First-principles data

- TaKOBr4 (C2): r²SCAN with spin–orbit coupling Eg (r2SCAN+SOC) 2.39 eV
- IrThSb (F-43m): r²SCAN with spin–orbit coupling Eg (r2SCAN+SOC) 0.49 eV
- CoGeTe (Pbca): r²SCAN with spin–orbit coupling Eg (r2SCAN+SOC) 0.24 eV; vs experiment: band gap = 0.6 eV (orthorhombic, approximate)
- KBeP (C2/m): r²SCAN with spin–orbit coupling Eg (r2SCAN+SOC) 2.35 eV
- Bi4Ba7O (C2/m): r²SCAN with spin–orbit coupling Eg (r2SCAN+SOC) 0.96 eV
- AuAc2P2O (C2/m): r²SCAN with spin–orbit coupling Eg (r2SCAN+SOC) 0.15 eV
- CaSn2O10P2 (Fddd): r²SCAN with spin–orbit coupling Eg (r2SCAN+SOC) 3.34 eV
- SOCl2 (P21/c): r²SCAN with spin–orbit coupling Eg (r2SCAN+SOC) 3.88 eV
- SnAl4Te7 (Pmn21): r²SCAN with spin–orbit coupling Eg (r2SCAN+SOC) 1.69 eV
- C16H12N4O22Rb2U (P-1): r²SCAN with spin–orbit coupling Eg (r2SCAN+SOC) 2.32 eV
- hilgardite-type Ca2B5O9Br: r²SCAN with spin–orbit coupling Eg (r2SCAN+SOC) 5.90 eV
- Pd3ZnO6 (Cmmm): r²SCAN with spin–orbit coupling Eg (r2SCAN+SOC) 0.28 eV
- MoY2Te3O12 (Pnma): r²SCAN with spin–orbit coupling Eg (r2SCAN+SOC) 3.18 eV
- BaAu2GeTe2S2 (C2): r²SCAN with spin–orbit coupling Eg (r2SCAN+SOC) 0.85 eV
- RbBe2AsH2 (Cmcm): r²SCAN with spin–orbit coupling Eg (r2SCAN+SOC) 2.70 eV
- Mg2AsI (R-3m): r²SCAN with spin–orbit coupling Eg (r2SCAN+SOC) 1.00 eV
- K3RbCs4H8 (R-3m): r²SCAN with spin–orbit coupling Eg (r2SCAN+SOC) 2.80 eV
- InS (R3m): r²SCAN with spin–orbit coupling Eg (r2SCAN+SOC) 1.24 eV; vs experiment: InS (β, orthorhombic, Pnnm): band gap = 2.07 eV (indirect)
- cotunnite SrF2: r²SCAN with spin–orbit coupling Eg (r2SCAN+SOC) 8.13 eV
- Hg3Te2Cl2 (I213): r²SCAN with spin–orbit coupling Eg (r2SCAN+SOC) 2.06 eV; vs experiment: band gap = 2.63 eV (295 K, absorption edge)
- ZnHgS2 (I-42d): r²SCAN with spin–orbit coupling Eg (r2SCAN+SOC) 0.97 eV
- C4H10N12O8 (C2/c): r²SCAN with spin–orbit coupling Eg (r2SCAN+SOC) 3.38 eV
- K6GaP5 (Pmmn): r²SCAN with spin–orbit coupling Eg (r2SCAN+SOC) 0.38 eV
- BiMg2Na2As (P4mm): r²SCAN with spin–orbit coupling Eg (r2SCAN+SOC) 0.47 eV